First-principles data

Within rigid-ion Morse (force field), Sr3ZrTi2O9 in P-3m1, no. 164 is found to have a bulk modulus B of 170 GPa.

Within r2SCAN, YGe3 in Cmcm is found to have an electronic density of states near the Fermi level (within about 0.2 eV) of 0.292 states/eV per atom, a GH of 59.37 GPa, a VRH-averaged elastic modulus E of 143.0 GPa, a Poisson's ratio (Hill) of 0.204, a longitudinal sound velocity vl (polycrystalline) of 5.092 km s⁻¹ and a shear sound speed (polycrystalline) of 3.104 km s⁻¹.

Within HSEsol, NiCo2Pd in P3m1, no. 156 is found to have an electronic density of states near the Fermi level (within about 0.2 eV) of 0.505 states/eV per atom, a spin polarization near EF of -56.26 % and a maximum atom-resolved spin moment of 2.046 μB.

FePtSe in P-3m1 was studied in LDA, where its total magnetic moment per atom equals 0.8 μ_B/atom.

Ag2Al in Pmmn, no. 59 (-0.5% biaxial strain in the (001) plane) was studied in HSE06, where its electronic density of states near the Fermi level (within about 0.2 eV) equals 0.286 states/eV per atom.

NbMn8Ru3 in P3m1, no. 156 was studied in SevenNet-0 (machine-learned potential) (remark: without LO-TO splitting), where its top zone-centre optical mode equals 365 cm^-1.

Within MS1, Mg2Cd2SSe3 in P3m1, no. 156 is found to have a calculated energy band gap of 1.8 eV.

Within evGW0@r2SCAN, AuSbTe in C2/c is found to have a calculated smallest direct gap of 0.982 eV.

FeIr3 in Pm-3m, no. 221 (on the lattice of UIr3) was studied in r2SCAN, where its bulk modulus B equals 119 GPa.

W3MoSe4Te4 in Pm (-1.5% biaxial strain in the (001) plane) was studied in r2SCAN+rVV10, where its electronic density of states near the Fermi level (within about 0.4 eV) equals 0.247 states/eV per atom.

MnAs2O6 in P-31m, no. 162 was studied in N12, where its enthalpy of formation equals -1.3 eV atom⁻¹.

Ag8Al3Ga3 in Pm, no. 6 (Pm order with 58% unlike pairs) was studied in r2SCAN, where its electronic density of states near the Fermi level (within about 0.4 eV) equals 0.273 states/eV per atom and its relative energy vs. the Pm ordering with 67% heteroatomic pairs equals 0.303 meV per atom.

Within HSE06, In2Ga5P5Sb2 in R3m, no. 160 (at 1.5 GPa) is found to have a calculated smallest direct gap of 0.449 eV.

InZnI3 in C2/m was studied in HSEsol, where its calculated smallest direct gap equals 3.273 eV and its median optical transition energy E_med equals 5.800 eV.

Within r2SCAN, MgGeAs2 in P-4m2, no. 115 is found to have an average volume per atom of 25 Å³ per atom.

Bi3SbSeTe5 in R3m, no. 160 (at 0.5 GPa) was studied in HSE06+D3, where its a-axis lattice constant equals 4.292 Å, its lattice parameter c equals 60.84 Å, its ρ_calc equals 7.522 g cm⁻³, its mean nearest-neighbour distance equals 3.016 Å, its minimum first-shell distance around Sb equals 2.984 Å and its distance from Sb to its farthest first-shell neighbor equals 3.133 Å.

Within optB88-vdW, NbOs3 in Pm-3m (remark: doubtful) is found to have a C11 of 498.1 GPa.

Within HSE06, LaFe3O4 in Pm-3n, no. 223 is found to have an average volume per atom of 12 Å³ per atom.

WTe2 in P-6m2, no. 187 (-1.5% biaxial strain in the (0001) plane) was studied in LDA, where its calculated smallest direct gap equals 1.158 eV.

MnCoGe in Pnma was studied in PBEsol, where its electronic density of states near the Fermi level (within about 0.4 eV) equals 0.617 states/eV per atom, its spin polarization near EF equals -31.74 % and its maximum atom-resolved spin moment equals 2.968 μB. Measurements on MnCoGe (Pnma) find an ordered moment of 3.54 μB (for Mn, 1.2 K, neutron powder diffraction).

Within PET-MAD-S 1.6+D3(BJ) (machine-learned potential), AgAuI4 in C2/m, no. 12 (remark: without LO-TO splitting) is found to have a top zone-centre optical mode of 188 cm^-1.

Within PBEsol, Ga2S2Te in I41md (-2% biaxial strain in the (110) plane) is found to have an average volume per atom of 24 Å³ per atom.

Within LDA, Sr4Cd3Ga in Pmm2 is found to have an enthalpy of formation of -0.4 eV atom⁻¹.

Fe7GaAl4 in P-3m1, no. 164 was studied in MACE-MPA-0 (machine-learned potential), where its C44 equals 69.14 GPa, its Poisson's ratio (Hill) equals 0.278, its longitudinal sound velocity vl (polycrystalline) equals 6.287 km s⁻¹, its shear sound speed (polycrystalline) equals 3.485 km s⁻¹ and its Debye characteristic temperature from elastic data equals 499.5 K.